Computed values

| crystal | symmetry | theory | total (electronic + ionic) dielectric constant | observed |
|---|---|---|---|---|
| monoclinic silver metaphosphate | P21/c | DFT (r2SCAN) | 9.2 | - |
| KZr2(AsO4)3 | R-3c | DFT (r2SCAN) | 10.3 | - |
| triclinic CoTi3Sn2(PO4)6 | P1 | r2SCAN+U and HSE06 | 12.4 | - |
| tetragonal Ba2ZnGe2O7 | P-421m | DFT (r2SCAN) | 9.0 | static permittivity 9 (polycrystal, microwave dielectric measurement) |
| orthorhombic Li2VO2(PO4) | Pna21 | DFT (r2SCAN) | 8.4 | - |
| orthorhombic holmium(III) selenide | Fddd | r2SCAN and r2SCAN+rVV10 | 15.5 | - |
| cubic Zn4B6O12Se | I-43m | DFT (r2SCAN) | 7.7 | - |
| boron subarsenide (B6As) | - | DFT (r2SCAN) | 7.8 | - |
| triclinic Y2SiO4(CO3) | P-1 | DFT (r2SCAN) | 10.9 | - |
| monoclinic ordered Hg0.5Zn0.5Se | Cm | r2SCAN and r2SCAN+rVV10 | 15.9 | - |
| rhombohedral LiSr3NbO6 | R-3c | DFT (r2SCAN) | 24.6 | - |
| triclinic ZnGeF4 | P-1 | r2SCAN and r2SCAN+rVV10 | 11.2 | - |
| trigonal BaCuTeO6 | P312 | r2SCAN and HSE06 | 12.6 | - |
| orthorhombic Sr2Mn2O5 | Pbam | r2SCAN+U and HSE06 | 15.4 | - |
| cubic Ca8PtN4 | F-43m | DFT (r2SCAN) | 19.2 | - |
| orthorhombic CaYCuTe2Se | Cmcm | r2SCAN and r2SCAN+rVV10 | 17.8 | - |
| monoclinic calcium dialuminate | C2/c | DFT (r2SCAN) | 8.7 | static permittivity 8.45 (powder, microwave dielectric measurement) |
| tetragonal WMo2O6 | P42/mnm | r2SCAN+U and PBEsol+U | 18.0 | - |
| rock-salt calcium selenide | - | r2SCAN and r2SCAN+rVV10 | 10.8 | static permittivity 7.8 |
| orthorhombic ZrNbO4F | P2221 | DFT (r2SCAN) | 26.1 | - |
| AgBi2F12 | P-1 | r2SCAN+rVV10 and HSE06 | 6.1 | - |
| rhombohedral Sr2BiIrO6 | R-3 | PBEsol+U | 52.5 | - |
| orthorhombic magnesium sesquicarbide | Pnnm | DFT (r2SCAN) | 10.2 | - |
| monoclinic YCuMgSe3 | P21/m | DFT (r2SCAN) | 17.7 | - |
| tetragonal Y2Cu2O2SeS | P4mm | DFT (r2SCAN) | 20.1 | - |
| K2CoF4 | C2/m | r2SCAN+U and HSE06 | 6.7 | - |
| La2Mo2O7 | I41/a | r2SCAN+U and HSE06 | 24.4 | - |
| monoclinic BiInTe3 | P21/m | r2SCAN and r2SCAN+rVV10 | 27.7 | - |
| Mg2NF | I41/amd | DFT (r2SCAN) | 10.2 | - |
| monoclinic lithium orthoantimonate | P2/c | DFT (r2SCAN) | 12.8 | - |
| PbBiO(PO4) | P-1 | DFT (r2SCAN) | 20.8 | - |
| hexagonal LaCl3 | P63/m | r2SCAN and r2SCAN+rVV10 | 8.8 | static permittivity 8.02 (hexagonal, single crystal, in the basal plane, 82 K, IR reststrahlen reflection fit) |